compound  symmetry  system  theory  remark  result  experiment
BaLaCuS3  Pnma, orthorhombic  -  r²SCAN  -  shear modulus 35 GPa; modulus of elasticity in tension 89 GPa  -
ScSBr  R3m  -  HSE06+D3  -  formation enthalpy -2.0 eV atom⁻¹  -
Cu3Ge2Nb2O12  P1  -  r2SCAN+U  -  largest local moment 0.74 μB; magnetization 0.00 T; lowest energy among non-FM spin configurations, referenced to FM -2 meV per magnetic atom  -
Li2H4TeO6  C2/c, monoclinic  -  the RPA on parting layers (on PBEsol's orbitals, with r2SCAN+D4's spacing and relaxation)  -  RPA exfoliation energy 59.6 meV/Å^2  -
NbReO6  P-421m  -  r2SCAN+rVV10  -  mass density 6.46 g/cm^3; energy above the convex hull of competing phases -6 meV/atom; cohesive energy of the solid 6.20 eV atom⁻¹  -
Sn5As6(0001) surface  P3m1, trigonal  -  r²SCAN  perhaps lowered by a distortion  surface energy 0.3 J/m²  -
Ba2ZnHfSnO3  P4/nmm, tetragonal  -  r²SCAN  -  formation enthalpy -2.3 eV atom⁻¹  -
Hf3Te2  I4/mmm, tetragonal  -  r2SCAN+rVV10  -  exfoliation energy (E_exf) 28.4 meV/Å^2; non-dispersion part of the exfoliation energy 7.4 meV/Å^2  -
ZrTc2  P63/mmc, hexagonal  -  r²SCAN  -  volume per atom 17 A^3/atom  volume = 17.01 Å³/atom (diffraction)
Ti2W2Au2C3  P-3m1  (0001) surface  r²SCAN  -  surface energy 1.2 J/m²  -
CO2  Cmce, orthorhombic  -  r2SCAN+rVV10  -  hole self-trapping energy 0.02 eV; self-trapped hole (STH) level above E_v 0.72 eV  -
CaLuYO4  Pnma, orthorhombic  -  HSE06  -  calculated energy gap 5.2 eV  -
AlRhO3  R3c  -  r²SCAN  -  mass density 6.18 g/cm^3; energy above the convex hull of competing phases 45 meV/atom; cohesive energy of the solid 5.59 eV atom⁻¹  -
Ni5SnO8  Cmmm  -  r2SCAN+U  -  shear modulus 81 GPa; modulus of elasticity in tension 205 GPa  -
Pt2Ga3  P-3m1, trigonal  -  r²SCAN  -  volume per atom 16 A^3/atom  -
AlTi6O3(01-11) surface  P-3m1, trigonal  -  r²SCAN  -  work function Φ 3.7 eV  -